Calculated properties

SevenNet-0 (machine-learned potential) predicts that CuCr$_{2}$S$_{4}$ in Fd$\bar{3}$m, #227 (at a pressure of 5 GPa) has a mean atomic volume of 16.3 Å³/atom. In the lab, CuCr2S4 (Fd-3m) at ambient pressure shows a volume of 16.86 Å³/atom (diffraction).

PET-OMat-S (machine-learned potential) predicts that TaN in P6$_{3}$/mmc, #194 (under biaxial strain of -4.5% in the (0001) plane, other dimensions fixed) has a wavenumber of the lowest-lying optical phonon at the Brillouin zone centre (negative if imaginary) of 139.4 1/cm.

r2SCAN predicts that W$_{3}$VSi$_{8}$ in P2/m, #10 has an average V-site bond length (10 nearest neighbors) of 2.579 Å.

PBEsol predicts that Bi$_{2}$RuFeO$_{6}$ in R3, #146 (-2.4% (0001) biaxial strain) has a calculated band gap E$_{g}$ of 0.00 eV.

PBEsol gives Ca$_{3}$In in Fm$\bar{3}$m, #225 (-2% (001) biaxial strain) a mean atomic volume of 30.8 Å³/atom.

PBEsol gives ordered Cd$_{0.625}$Zn$_{0.375}$S$_{0.125}$Se$_{0.875}$ in R3m, #160 (-1.2% (0001) biaxial strain) a lattice parameter along the a axis of 4.099 Å, a c lattice constant of 82.95 Å, a ρ$_{calc}$ of 5.543 g/cm^3, an average nearest-neighbor distance of 2.513 Å, a smallest first-neighbour distance of cadmium of 2.507 Å and a longest center-to-vertex distance in the Cd coordination polyhedron of 2.632 Å.

PBE+D3(BJ) predicts that GeSbSe in Pnna (+0.75% biaxial strain in the (001) plane) has an E$_{strain}$ of 0.561 meV atom⁻¹ and an average in-plane stress (tensile positive) of 0.463 GPa.

PET-OMAD-S (machine-learned potential) gives ordered Nb$_{0.5}$Ta$_{0.5}$Al$_{3}$ in C2/m, #12 a K$_{0}$ of 119 GPa.

r2SCAN gives CuSn$_{4}$ in Ccce, #68 (remark: doubtful) an electronic density of states near the Fermi level (within about 0.2 eV) of 0.402 states/eV per atom.

LDA predicts that TiTa$_{2}$Ge$_{2}$Si$_{4}$ in C2, #5 has an electronic density of states near the Fermi level (within about 0.2 eV) of 0.258 states/eV per atom.

r2SCAN predicts that In$_{2}$GaSb$_{3}$ in Imm2, #44 has a Θ$_{D}$ (elastic) of 219.2 K.

PBEsol gives Li$_{2}$MgGa in P6$_{3}$/mmc, #194 a mean atomic volume of 18.7 Å³/atom.

PBE predicts that purple plague (AuAl2) in Fm-3m (-0.8% uniaxial strain along [001]) has a ρ$_{calc}$ of 7.511 g/cm^3, an average nearest-neighbor distance of 2.622 Å, a smallest first-neighbour distance of aluminum of 2.622 Å, a longest center-to-vertex distance in the Al coordination polyhedron of 2.622 Å and a mean ε$_{trans}$ of 0.322 %. In the lab, unstrained AuAl2 (C1, Fm-3m) shows a density of 7.5 g/cm³.

PBEsol gives BeZnS2 in R3m (+3% biaxial strain in the (0001) plane) a mean atomic volume of 17.4 Å³/atom.

PBEsol predicts that a two-dimensional crystal of Fe$_{2}$SbCl (cell parameters taken from Fe$_{2}$AsCl) has an electronic density of states near the Fermi level (within about 0.2 eV) of 0.385 states/eV per atom, a spin polarization ratio near the Fermi energy of 33.18 % and a largest atomic spin magnetic moment of 2.373 μB.

GLLB-SC gives Y$_{2}$O$_{3}$ in P2$_{1}$/m, #11 a direction-averaged hole mass m$_{h}$ (harmonic mean) of 1.509 m_e.

MACE-MPA-0+D3(BJ) (machine-learned potential) predicts that Mg$_{3}$S$_{2}$Se in P3m1, #156 has a mean atomic volume of 23.7 Å³/atom.

PBEsol+D3 predicts that MgSiAs$_{2}$ in P3m1, #156 has a calculated band gap E$_{g}$ of 0.00 eV. When MgSiAs2 (I-42d) is measured, the band gap is 1.83 eV.

r²SCANh gives rhombohedral FeF$_{3}$ (+3.38% [11$\bar{2}$0]/[1$\bar{1}$00] shear strain) a calculated band gap E$_{g}$ of 4.40 eV.

PBEsol gives Sc$_{5}$In$_{2}$N$_{7}$ in I4/mmm, #139 (at a pressure of 6 GPa) a change in cell volume of -2.760 %.

PET-MAD-S 1.6 (machine-learned potential) predicts that YTaSe2Te2 in No. 187 (remark: doubtful: it includes the strain energy of another functional's geometry) has a heat of formation of -0.90 eV/atom.

rev-vdW-DF2 predicts that InB$_{5}$N$_{3}$P$_{3}$ in P3m1, #156 has a mean atomic volume of 11.7 Å³/atom.

PET-OMat-S (machine-learned potential) predicts that HfCoPtSi$_{2}$ in Cmme, #67 has a mean atomic volume of 14.6 Å³/atom.

PBEsol gives ordered ScIn$_{0.5}$Ga$_{0.5}$O$_{3}$ in R3, #146 (+3% axial strain along [1$\bar{1}$00] at fixed cross-section) (remark: doubtful) a direction-averaged hole mass m$_{h}$ (harmonic mean) of 1.936 m_e.

PET-MAD-S 1.6+D3(BJ) (machine-learned potential) predicts that ZrSSe in P2/m has a mean atomic volume of 24.2 Å³/atom.

vdW-DF-cx predicts that Li4PCl in R-3m has a mean atomic volume of 18.6 Å³/atom.

r²SCAN+D3(BJ) gives La$_{2}$O$_{2}$Se in P$\bar{3}$m1, #164 a calculated lowest direct bandgap of 2.946 eV.

PBEsol predicts that ZrTiN2 in R-3m has a mean atomic volume of 10.6 Å³/atom.

PBEsol gives a two-dimensional crystal of VSn$_{2}$S$_{6}$ (+2% in-plane biaxial strain) (remark: doubtful) a total magnetic moment per atom of 0.11 μ_B/atom.

PBE gives ScHfSi in P63/mmc a calculated band gap E$_{g}$ of 0.00 eV.

PET-OMat-S (machine-learned potential) gives InGa$_{2}$P$_{3}$ in P3m1, #156 (-2% uniaxial deformation along [0001]) an E$_{strain}$ of 3.640 meV atom⁻¹ and a uniaxial normal stress (compression negative) of -2.558 GPa.

PET-MAD-S 1.6 (machine-learned potential) gives InGa3Sb4 in P3m1 a C$_{44}$ of 21.71 GPa, a Poisson's ratio (Hill) of 0.257, an estimated Vickers hardness (empirical correlation) of 4.086 GPa, a longitudinal sound speed in the polycrystalline material of 3.864 km/s, a polycrystalline transverse sound velocity of 2.211 km/s and a Θ$_{D}$ (elastic) of 234.3 K.